Computed values

PBE predicts that MnNi2Si [Fm-3m] has a density of 7.204 g/cm³, a mean distance to the nearest neighbour of 2.466 Å, a lattice constant a of 5.696 Å and a mean distance from the Ni site to its 8 nearest neighbours of 2.466 Å.

MACE-MPA-0 (machine-learned potential) predicts that cubic double perovskite Sr2MgWO6 has an energy relative to the P4/mbm structure of -145.8 meV/atom.

r²SCAN gives GaAlNP [P3m1] (+2% biaxial strain in the (0001) plane, other dimensions held) a computed band gap of 0.00 eV.

Experiment gives ZnO (P63mc) a volume of 11.90 Å³/atom (293 K, diffraction). PBE+D3(BJ) gives zincite (ZnO) a volume of 12.2 Å³/atom.